## Co5FeZn2 (space group #139)
r²SCAN results
atomic volume: 11.6 Å³ per atom

## FeP (space group #139)
LDA+U results
atomic volume: 14.0 Å³ per atom
observed: FeP (Pna21): volume = 11.65 Å³/atom (diffraction)

## Co5Ni7 (space group C2/m)
MEAM (force field) results
atomic volume: 11.0 Å³ per atom

## O6Sb2Se (space group #68)
r²SCAN results
atomic volume: 13.1 Å³ per atom

## BiScOS2 (space group P4/nmm)
PBEsol results
atomic volume: 18.8 Å³ per atom

## RaO (space group P63/mmc)
PBEsol results
atomic volume: 21.9 Å³ per atom

## Ca3O3Se4Ta2 (space group #173)
SevenNet-l3i5 (machine-learned potential) results
atomic volume: 20.7 Å³ per atom

## HfSi4TiZr4 (space group #83), +2% equibiaxial strain in (001)
PBEsol results
atomic volume: 18.0 Å³ per atom

## CoCu5Pd3Pt (space group #25)
MACE-MPA-0 (machine-learned potential) results
atomic volume: 13.4 Å³ per atom

## Pt6SnTa (space group #123)
TM results
atomic volume: 15.8 Å³ per atom

## MoNi9Bi2 (space group P4/mmm)
PBEsol results
atomic volume: 12.8 Å³ per atom

## O3RuSr (space group #74), -1% equibiaxial strain in (010)
PBEsol results
atomic volume: 11.8 Å³ per atom
observed: unstrained O3RuSr (Pnma): volume = 12.08 Å³/atom (diffraction)

## Ni2RuSi5Ti2 (space group #99)
PBEsol results
atomic volume: 12.6 Å³ per atom

## Lu2Si2Zn (space group #71)
HSE12s+SOC results
atomic volume: 19.3 Å³ per atom

## ISbSe (space group #186)
r2SCAN+D4 results
atomic volume: 33.2 Å³ per atom
observed: ISbSe (Pnma): volume = 31.15 Å³/atom (diffraction)

## ordered CdAs0.75P1.25 (space group #1)
r²SCAN results
atomic volume: 24.9 Å³ per atom

## CoInSn (space group #216)
HSE06 results
atomic volume: 19.0 Å³ per atom

## AlGaTa2O8 (space group Cm)
PBEsol results
atomic volume: 12.2 Å³ per atom

## Sb3S4 (space group R-3m)
optB88-vdW results
atomic volume: 25.0 Å³ per atom

## AuSbSn (space group #216)
PBEsol results
atomic volume: 25.4 Å³ per atom

## CuMgScZn (space group #216)
PBEsol results
atomic volume: 16.4 Å³ per atom

## Al2C2Cr3Mo (space group #156)
PBEsol results
atomic volume: 11.4 Å³ per atom

## Cr2OSBr2 (space group Pmmn), at 1 GPa
rVV10 results
atomic volume: 19.9 Å³ per atom

## wurtzstannite Cu2GeHgS4
SevenNet-l3i5 (machine-learned potential) results
atomic volume: 20.5 Å³ per atom
observed: Cu2GeHgS4 (I-42m): volume = 19.84 Å³/atom (diffraction)